Formula	Symmetry	Case	experimental value	Functional	Result
marcasite-type osmium diantimonide	-	-	formation enthalpy = -22.2 kJ/mol (powder, high-temperature direct synthesis calorimetry)	PBE0	formation energy -0.20 eV per atom
KGaSnSe4	I222	at the r2SCAN+rVV10 geometry	KGaSnSe4 (β, monoclinic): band gap = 1.73 eV (composition K0.996Ga1.038Sn0.963Se4)	LC-ωPBE	calculated band gap 7.37 eV
LaSbS2Br2	P21/c	-	-	vdW-DF3-opt2	a 8.769 Å; unit-cell parameter b 9.181 Å; unit cell dimension c 17.044 Å; lattice angle β 104.52 °
AuCu3-type LaPd3	-	-	volume = 18.98 Å³/atom (diffraction)	DFT (PBEsol)	atomic volume 17.9 Å^3/atom
Ti2GeC MAX phase	P63/mmc	-	-	revPBE+D3	formation energy -0.91 eV per atom
kagome CsTi3Bi5	-	-	-	HSEsol	formation energy -0.39 eV per atom
scandium chloride	R-3	-	-	r²SCAN0	calculated minimum direct band gap 6.54 eV
Cr3B4	Immm	-	volume = 8.20 Å³/atom (diffraction)	vdW-DF2	atomic volume 8.3 Å^3/atom
Ba5Ta4O15	P-3m1	-	band gap = 3.9 eV (layered perovskite type, powder)	HSEsol	calculated band gap 4.55 eV
lithium zinc phosphate	Cc	-	-	DFT (PBE)	calculated minimum direct band gap 4.25 eV
Na2Ta4O11	R-3c	-	band gap = 4.1 eV (powder, UV-vis diffuse reflectance)	DFT (r2SCAN)	calculated band gap 4.01 eV
LiBO2	P21/c	-	optical gap = 7.56 eV (vacuum-UV transmission cutoff)	HSEsol	calculated minimum direct band gap 7.37 eV
rhenium tetraboride	P63/mmc	-	-	DFT (r2SCAN)	isotropic modulus of elasticity E 578 GPa; polycrystalline Poisson's ratio ν 0.201; elastic constant C11 601 GPa; elastic constant C12 124 GPa; elastic constant C13 121 GPa; elastic constant C33 1055 GPa
jadarite (NaLiHSiB3O8)	-	-	-	optB86b-vdW	elastic constant C33 128 GPa; elastic constant C44 34.4 GPa; elastic constant C66 29.9 GPa
cubic SrTiO3	Pm-3m	-	bulk modulus = 183 GPa (cubic, polycrystal, 293 K)	BEEF-vdW	bulk modulus B 163 GPa
cesium thiocyanate	Pnma	-	Debye temperature = 132 K (from elastic constants, from room-temperature ultrasonic elastic constants)	rev-vdW-DF2	longitudinal sound speed cl 2.68 km/s; transverse sound velocity vt 1.33 km/s; Debye temperature TD 145 K